{"formula": "tetragonal SrTiO3", "sg": "I4/mcm", "xc": "r2SCAN", "volume [Å³/atom]": 11.9, "measured": "volume = 11.84 Å³/atom (diffraction)"}
{"formula": "Mn (manganese)", "sg": "Im-3m", "xc": "MEAM (force field)", "volume [Å³/atom]": 12.5, "measured": "Mn (I-43m): volume = 12.20 Å³/atom (diffraction)"}
{"formula": "LaLu2O6Y", "sg": "Pm", "case": "-1% uniaxial strain along [100]", "xc": "r2SCAN", "volume [Å³/atom]": 13.9}
{"formula": "S5TeZn6", "sg": "Cm", "case": "-2% uniaxial strain along [100]", "xc": "Stillinger-Weber (force field)", "volume [Å³/atom]": 21.3}
{"formula": "MgCdSSe", "sg": "P3m1", "case": "-2.4% biaxial strain in the (10-10) plane", "xc": "r2SCAN", "volume [Å³/atom]": 25.1}
{"formula": "cinnabar-phase cadmium telluride", "xc": "r2SCAN+D3(BJ)", "volume [Å³/atom]": 30.6, "measured": "CdTe (F-43m): volume = 34.01 Å³/atom (diffraction)"}
{"formula": "wurtzite gallium nitride", "case": "at 5 GPa", "xc": "SevenNet-0 (machine-learned potential)", "volume [Å³/atom]": 11.4, "measured": "GaN (P63mc) at ambient pressure: volume = 11.52 Å³/atom (diffraction)"}
{"formula": "4H-silicon carbide", "case": "+2.4% biaxial strain in the (0001) plane", "xc": "Tersoff (force field)", "volume [Å³/atom]": 10.5, "measured": "unstrained SiC (R3m): volume = 10.35 Å³/atom (diffraction)"}
{"formula": "BN (boron nitride)", "sg": "P-6m2", "case": "at 1 GPa", "xc": "GFN1-xTB (tight binding)", "volume [Å³/atom]": 8.7, "measured": "BN (F-43m) at ambient pressure: volume = 5.91 Å³/atom (diffraction)"}
{"formula": "CoFeMn2", "sg": "Pmm2", "case": "+2% uniaxial strain along [001]", "xc": "MEAM (force field)", "volume [Å³/atom]": 11.8}
{"formula": "K4PCl", "sg": "R-3m", "xc": "PET-OMAD-S (machine-learned potential)", "volume [Å³/atom]": 37.4}
{"formula": "ScAlO3 (scandium aluminate)", "sg": "C2/m", "case": "-0.75% biaxial strain in the (001) plane", "xc": "PBE", "volume [Å³/atom]": 10.6, "measured": "unstrained ScAlO3 (Pnma): volume = 9.30 Å³/atom (293 K, diffraction)"}
{"formula": "NaZnO4", "sg": "P2/m", "xc": "PBEsol", "volume [Å³/atom]": 10.7}
{"formula": "B6N5Sb", "sg": "Cm", "xc": "GFN1-xTB (tight binding)", "volume [Å³/atom]": 11.5}
{"formula": "In2Sn", "sg": "Fm-3m", "xc": "PET-OMAD-S (machine-learned potential)", "volume [Å³/atom]": 29.9}
{"formula": "AlC2Ta3 MAX phase", "xc": "PBE", "volume [Å³/atom]": 13.3, "measured": "volume = 13.18 Å³/atom (293 K, diffraction)"}